First-principles data

We ran rev-vdW-DF2 on Ge2Sc2Se5 (P-3m1, #164) and found that its volume is 23.5 Å³/atom.
We ran PBE+D3 on InGa5Se4S2 (Cm, #8) (+1.2% isotropic strain within the (100) plane) and found that its theoretical smallest direct gap is 0.823 eV.
In experiments on unstrained BaCoF4 (Cmc21), the ordered moment is 3.4 μB (for Co, 4.7 K). We ran LDA on BaCoF4 (Cmc21, #36) (+0.5% isotropic strain within the (001) plane) and found that its largest spin moment on one atom is 2.649 μB.
When NaPb2LaTi4O12 (P-42m, #111) is calculated with r²SCAN (remark: doubtful: it includes the strain energy of another functional's geometry), the formation energy is -2.92 eV/atom.
When Si5C3Ge2 (Imm2, #44) (+3% uniaxial deformation along [001], cell otherwise fixed) is calculated with GGA-PBE, the density of states within about 0.2 eV of the Fermi level is 0.159 states/eV per atom, the energy relative to the unstrained cell is 7.911 meV/atom and the uniaxial stress, positive in tension is 6.143 GPa.
When a nanosheet of ordered Sb2Se2.5S0.5 (uniaxially strained in-plane by +1.6%, normal to a shortest lattice vector) is calculated with GGA-PBE, the theoretical smallest direct gap is 1.188 eV.
When YC2 (I4/mmm) is measured, a = 3.661, c = 6.173 Å and the density is 4.53 g/cm³ (tetragonal, theoretical). We ran GGA-PBEsol on tetragonal YC2 and found that its lattice constant a is 3.624 Å, its lattice constant c is 6.149 Å, its density is 4.644 g/cm³ and its mean distance to the nearest neighbour is 1.676 Å.
We ran SevenNet-l3i5 (machine-learned potential) on B6N5P (Cm, #8) and found that its volume is 6.7 Å³/atom.
When a nanosheet of Tl4O3 (under an in-plane biaxial strain of -1%) is calculated with GGA-PBEsol, the mean distance to the nearest neighbour is 2.357 Å, the height between the outermost atoms is 7.522 Å, the shortest distance from O to its first shell of neighbours is 2.247 Å and the longest distance from O to its first shell of neighbours is 2.789 Å.
When HfSnO4 (Cmmm, #65) (-1% [001] uniaxial strain) is calculated with GGA-PBE, the lattice constant a is 6.873 Å, the lattice constant b is 6.916 Å, the lattice constant c is 3.190 Å, the density is 7.910 g/cm³, the mean distance to the nearest neighbour is 2.085 Å and the shortest distance from Hf to its first shell of neighbours is 2.079 Å.
We ran PET-OMAD-S (machine-learned potential) on Zr2CuSe4 (Fd-3m) (+1% biaxial strain in the (110) plane) and found that its energy relative to the unstrained cell is 1.320 meV/atom and its mean in-plane stress, positive in tension is 1.021 GPa.
When InGa2Sb3 (I-4m2) is calculated with GGA-PBEsol (remark: doubtful), the elastic constant C44 is 28.28 GPa, the Poisson's ratio (Hill average) is 0.305, the Vickers hardness (empirical estimate) is 3.254 GPa, the longitudinal speed of sound in a polycrystal is 3.702 km/s, the transverse speed of sound in a polycrystal is 1.961 km/s and the elastic Debye temperature is 208.6 K.
When SnGe2Si7 (R3m) is calculated with PET-OMat-S (machine-learned potential), the lowest optical phonon at the zone centre (negative if imaginary) is 49.85 cm⁻¹.
When KLaHfTiO6 (F-43m, #216) (at 2 gigapascals) is calculated with r²SCAN (remark: doubtful), the hole mass (harmonic mean over directions) is 1.301 m_e.
We ran RPBE on InAlO3 (R-3c) and found that its theoretical smallest direct gap is 2.284 eV.
We ran GGA-PBEsol on ordered Cd0.5Zn0.5O (P3m1, #156) (remark: without LO-TO splitting) and found that its highest zone-center phonon frequency is 536 cm-1.
When CdPbSe2 (P4mm, #99) is calculated with PW91, the density of states within about 0.2 eV of the Fermi level is 0.154 states/eV per atom and the mean Fermi velocity is 5.733 10⁵ m/s.
We ran MACE-MPA-0 (machine-learned potential) on W3Ag (R-3m) and found that its formation energy is 0.47 eV/atom.
We ran LDA on Al8As7Sb (Pm) and found that its hole mass (harmonic mean over directions) is 0.277 m_e.
When B1 InN is calculated with LDA, the shear modulus (Hill average) is 109.3 GPa, the Young's modulus (Hill average) is 274.9 GPa, the elastic constant C11 is 304.5 GPa, the elastic constant C12 is 130.5 GPa and the elastic constant C44 is 127.4 GPa.
When ordered YIn0.5Ga0.5N2 (R3m, #160) is calculated with PET-OMat-S+D3(BJ) (machine-learned potential), the lowest optical phonon at the zone centre (negative if imaginary) is -52.08 cm⁻¹.
We ran GGA-PBE on Sc2SeTe2 (P-6m2) (-2% biaxial strain in the (0001) plane) and found that its volume is 29.8 Å³/atom.
We ran GGA-PBE on Sr3Ru2SnO9 (Cmmm, #65) (+0.75% isotropic strain within the (001) plane) and found that its longest distance from Sn to its first shell of neighbours is 2.070 Å and its strain normal to the (001) plane is -0.384 %.
When Si2CGe (P3m1) (-1% biaxial strain in the (0001) plane) is calculated with GGA-PBEsol, the lattice constant a is 3.344 Å, the lattice constant c is 18.19 Å, the density is 3.982 g/cm³, the mean distance to the nearest neighbour is 2.051 Å, the shortest distance from C to its first shell of neighbours is 1.893 Å and the longest distance from C to its first shell of neighbours is 2.006 Å.
We ran GGA-PBE on HfTaV2Si4 (Pmmm) and found that its density of states within about 0.2 eV of the Fermi level is 0.588 states/eV per atom.
When a nanosheet of Bi3GaSe3Te3 (at the lattice parameters of Bi3SbSe3Te3) is calculated with HSE, the electron affinity is 4.77 eV.
In experiments on AlN (F-43m), the highest zone-centre phonon is 646 cm⁻¹ (film, infrared spectroscopic ellipsometry). When wurtzite AlN (P63mc) is calculated with MACE-MPA-0 (machine-learned potential) (remark: without LO-TO splitting), the highest zone-center phonon frequency is 722 cm-1.
When VPtS4 (P2/m, #10) is calculated with PBE+D3(BJ), the volume is 17.4 Å³/atom.
We ran GGA-PBEsol on ReMoO6 (P4/mmm, #123) (+1% isotropic strain within the (001) plane) and found that its strain normal to the (001) plane is -0.161 %.
As measured, SnSe (Fm-3m) has a volume of 27.27 Å³/atom (diffraction). When rock-salt SnSe (Fm-3m, #225) is calculated with GGA-PBEsol, the volume is 26.2 Å³/atom.
Measurements on unstrained Ag2Se (P212121) find a volume of 19.86 Å³/atom (290 K, diffraction). We ran r²SCAN on β-Ag2Se (-0.75% isotropic strain within the (001) plane) and found that its volume is 20.1 Å³/atom.
We ran LDA on InGaAsBi (Pmm2, #25) and found that its bulk modulus is 52 GPa.